DFT results

When SnPb4Se5 [I4/mmm, #139] is calculated with DFT-PBEsol (remark: doubtful: it includes the strain energy of another functional's geometry), the formation energy is -0.52 eV per atom.

When Cr4CdMgSe8 [F-43m, #216] is calculated with MACE-MPA-0 (machine-learned potential), the formation energy is -0.65 eV per atom.

We ran DFT-r2SCAN on Zn2SrSb2 [P-3m1, #164] (remark: doubtful: it includes the strain energy of another functional's geometry) and found that its formation energy is -0.60 eV per atom.

We ran DFT-PBE on WNb3O8 [C2/m, #12] (remark: doubtful: it includes the strain energy of another functional's geometry) and found that its formation energy is -2.33 eV per atom.

We ran DFT (LDA) on Sc3ZrB2C4 [Amm2, #38] (remark: doubtful: it includes the strain energy of another functional's geometry) and found that its formation energy is -0.66 eV per atom.

We ran DFT (LDA) on AuCa3 [Pnma, #62] (remark: doubtful: it includes the strain energy of another functional's geometry) and found that its formation energy is -0.49 eV per atom.

We ran MACE-MPA-0 (machine-learned potential) on Ni4PdMnCo6Fe4 [Fmmm, #69] and found that its formation energy is 0.00 eV per atom.

As measured, SiS2 (Ibam) has a formation enthalpy of -250.6 kJ/mol (298 K). We ran DFT-r2SCAN on SiS2 [P3_221, #154] (remark: doubtful: it includes the strain energy of another functional's geometry) and found that its formation energy is -0.63 eV per atom.

We ran DFT-PBEsol on Be3Cd2Mg3S8 [Cmm2, #35] and found that its formation energy is -1.03 eV per atom.

We ran PET-OMAD-S (machine-learned potential) on InBAl8As6Sb4 [Pm, #6] and found that its formation energy is -0.14 eV per atom.

When HgMgSeTe [R3m, #160] is calculated with DFT (LDA) (remark: doubtful: it includes the strain energy of another functional's geometry), the formation energy is -0.62 eV per atom.

In experiments on BiOBr (P4/nmm), the formation enthalpy is -297 kJ/mol. When BiOBr [Pnma, #62] is calculated with SevenNet-0 (machine-learned potential), the formation energy is -1.13 eV per atom.

When ZrHf3Zn4O12 [R3, #146] is calculated with SevenNet-l3i5 (machine-learned potential), the formation energy is -2.60 eV per atom.

When WTaS2Se2 [P-6m2, #187] is calculated with vdW-DF-cx (remark: doubtful: it includes the strain energy of another functional's geometry), the formation energy is -0.91 eV per atom.

In experiments on AlLi (Fd-3m), the formation enthalpy is -48.6 kJ/mol, or -0.252 eV/atom (experimental value quoted from Barin's thermochemical tables). When B32 AlLi is calculated with DFT-PBEsol (remark: doubtful: it includes the strain energy of another functional's geometry), the formation energy is -0.17 eV per atom.

We ran DFT-PBE on ordered TiSi0.75Ge0.25 [Pmmm, #47] (remark: doubtful: it includes the strain energy of another functional's geometry) and found that its formation energy is -0.50 eV per atom.